First-principles data

1. Fe2Al [P-3m1]: DFT (PBEsol) compression modulus 169 GPa
2. zinc-blende manganese(II) telluride: r2SCAN+rVV10 compression modulus 42 GPa [measured: MnTe (F-43m): bulk modulus 37 GPa (film, from Brillouin-scattering elastic constants)]
3. TlFeTe2 [C2/m]: r2SCAN+rVV10 compression modulus 22 GPa
4. NbFe12Co3Be32 [I-4m2]: DFT (r2SCAN) compression modulus 153 GPa
5. SiB10P10 [I41md]: DFT (PBEsol) compression modulus 164 GPa
6. half-Heusler LiCdP [F-43m]: DFT (r2SCAN) compression modulus 59 GPa
7. Zr2Co3Al [R-3m]: DFT (r2SCAN) compression modulus 129 GPa
8. NiVO3 [Cc]: r2SCAN+U compression modulus 198 GPa